Computed values

SCAN run on 2H-MoSe2 (space group P63/mmc) finished: volume = 21.3 Å^3/atom
revPBE run on MnGeP2 (space group I-42d) finished: volume = 20.9 Å^3/atom
HSE06 run on B1 LaTe finished: volume = 33.6 Å^3/atom; vs measured: volume = 33.22 Å³/atom (diffraction)
r2SCAN+D3 run on ICl (space group P21/c) finished: volume = 34.4 Å^3/atom; vs measured: volume = 35.72 Å³/atom (diffraction)